Simulation summary

Pt$_4$S$_3$Se$_5$ (space group #8)
functional: mTASK
calculated direct gap E$_g$,dir: 0.739 eV

In3GaN2As2 (space group Cm), (010) surface, 7.7 Å film
functional: HSE06
calculated direct gap E$_g$,dir: 1.371 eV

HfBaAs$_2$ (space group #166), (11$\bar{2}$0) facet, 8.0 Å thick
functional: mBEEF
calculated direct gap E$_g$,dir: 0.552 eV

In2Al2P3As (space group P3m1), (11-20) surface, 10.1 Å film
functional: sX-LDA
calculated direct gap E$_g$,dir: 1.974 eV

TlI3 (space group Pnma), (001) surface, 9.6 Å film
functional: HSE06
calculated direct gap E$_g$,dir: 2.761 eV

Sc4TiO4Se4 (space group C2/m)
functional: r²SCAN
calculated direct gap E$_g$,dir: 0.324 eV

Al$_2$SrBa$_2$As$_4$ (space group #12), (0 1 0) facet, 4.2 Å thick
functional: HSE12s
calculated direct gap E$_g$,dir: 1.774 eV

AlBP2 (space group Pmn21), (100) surface, 12.1 Å film
functional: HSE06
calculated direct gap E$_g$,dir: 2.451 eV

CsAgCdTe2 (space group I-4m2), (100) surface, 6.8 Å film
functional: N12-SX
calculated direct gap E$_g$,dir: 1.342 eV

Ga$_3$InP$_2$As$_2$ (space group #8), (0 1 0) facet, 6.0 Å thick
functional: HSE06@PBE
calculated direct gap E$_g$,dir: 1.286 eV

CdHg2Se3 (space group Cc), (010) surface, 19.5 Å film
functional: HSE06
calculated direct gap E$_g$,dir: 0.900 eV

LaSO (space group #64)
functional: HSE06@PBE
calculated direct gap E$_g$,dir: 3.146 eV

Cs2PtH4 (space group P42/mnm), (100) surface, 15.2 Å film
functional: PBEsol
calculated direct gap E$_g$,dir: 3.101 eV

CrMg$_2$SrN$_4$ (space group #31)
functional: HSE06
calculated direct gap E$_g$,dir: 2.962 eV

YSbS$_3$ (space group #11), (0 1 0) facet, 6.1 Å thick
functional: HISS
calculated direct gap E$_g$,dir: 2.144 eV

In6PSb5 (space group C2), (100) surface, 20.4 Å film
functional: PBEsol
calculated direct gap E$_g$,dir: 0.271 eV

Sc$_4$GeTe$_4$ (space group #12), (1 1 0) facet, 7.6 Å thick
functional: r²SCAN
calculated direct gap E$_g$,dir: 0.834 eV

copper germanium sulfide (space group #36), (0 1 0) facet, 9.6 Å thick
functional: PBEsol
calculated direct gap E$_g$,dir: 0.539 eV
measured: bulk Cu2GeS3 (Cc): band gap = 1.65 eV (powder, 295 K, quantum-efficiency edge)

Sn$_3$TiS$_8$ (space group #10)
functional: N12-SX
calculated direct gap E$_g$,dir: 1.675 eV

Be$_2$SrP$_2$ (space group #139)
functional: HSE06
calculated direct gap E$_g$,dir: 1.491 eV
hole effective mass (harmonic mean over directions): 0.256 m_0

CuMgP (space group #129)
functional: mTASK
calculated direct gap E$_g$,dir: 1.892 eV

WTiO$_5$ (space group #8)
functional: HISS
calculated direct gap E$_g$,dir: 4.212 eV

Mg2CdZnO4 (space group Cm), (010) surface, 6.7 Å film
functional: r²SCAN+rVV10
calculated direct gap E$_g$,dir: 2.168 eV

Cd$_2$KCsP$_2$ (space group #164), (11$\bar{2}$0) facet, 8.8 Å thick
functional: HSE06
calculated direct gap E$_g$,dir: 1.649 eV